GaCsOSe in No. 25 was studied in PBEsol, where its electronic DOS in a window of about ±0.2 eV centered on the Fermi energy equals 0.214 states/eV per atom and its Fermi velocity averaged over the Fermi surface equals 3.423 10⁵ m/s.
BiFeI in No. 31 was studied in PBEsol, where its cell volume per atom equals 23.7 A^3/atom.
Zn2CdMgO4 in No. 156 was studied in HSE06@PBE, where its calculated VBM–CBM gap equals 1.93 eV.
VTiO4 in No. 26 was studied in HSEsol, where its magnetization M equals 0.17 μ_B/atom.
MgBi2SnO6 in Cm was studied in PBE, where its calculated min. direct gap equals 3.131 eV.
Within PBEsol, Si2C3 in No. 119 (-2.4% [001] uniaxial strain) (remark: doubtful) is found to have a harmonic average of the effective mass of holes over crystal directions of 0.655 m0.
T1-phase sodium metaniobate in No. 63 (-3% (001) biaxial strain) was studied in PBEsol, where its calculated min. direct gap equals 1.768 eV. Experimentally, unstrained NaNbO3 (Pbcm) has a smallest direct gap of 4.45 eV (295 K, spectroscopic ellipsometry).
Within r2SCAN+rVV10, Zr2WVO8 in Cmmm is found to have an electronic DOS in a window of about ±0.4 eV centered on the Fermi energy of 0.295 states/eV per atom, a spin polarisation in the vicinity of the Fermi level of 71.11 % and a largest local magnetic moment (spin contribution) of 1.910 μB.